Simulation summary

[PET-OMat-S (machine-learned potential)] Na2GeSe3 (P21/c): formation enthalpy = -0.77 eV atom⁻¹
[DFT (PBEsol)] weberite-type Na2NiCrF7: formation enthalpy = -2.45 eV atom⁻¹
[PET-MAD-S 1.6 (machine-learned potential)] Pb2CGe (R3m): formation enthalpy = 0.97 eV atom⁻¹
[DFT (PBEsol)] VCr4Al (P4/mmm): formation enthalpy = -0.05 eV atom⁻¹
[r2SCAN meta-GGA] La2BiTe (I41/amd): formation enthalpy = -1.60 eV atom⁻¹
[DFT (PBEsol)] YbBr2 (Pnnm) (remark: doubtful: two programs disagree under PBEsol): formation enthalpy = -2.26 eV atom⁻¹
[HSE06 hybrid DFT] Pt2Al (Pnma): formation enthalpy = -1.04 eV atom⁻¹; vs lab value: Pt2Al (Pmma): formation enthalpy = -264 kJ/mol (quoted from the de Boer 1988 and Pretorius 1991 compilations)
[SevenNet-l3i5+D3(BJ) (machine-learned potential)] Ti3SiO8 (P3m1): formation enthalpy = -2.87 eV atom⁻¹
[vdW-DF-C09] Bi2Si2O7 (C2/m): formation enthalpy = -2.22 eV atom⁻¹
[SevenNet-0 (machine-learned potential)] Hf2S3 (R-3): formation enthalpy = -1.54 eV atom⁻¹
[DFT (PBEsol)] Sr3SeTe2 (Immm): formation enthalpy = -1.83 eV atom⁻¹
[GAM] AgInSeSO8 (Cm): formation enthalpy = -0.96 eV atom⁻¹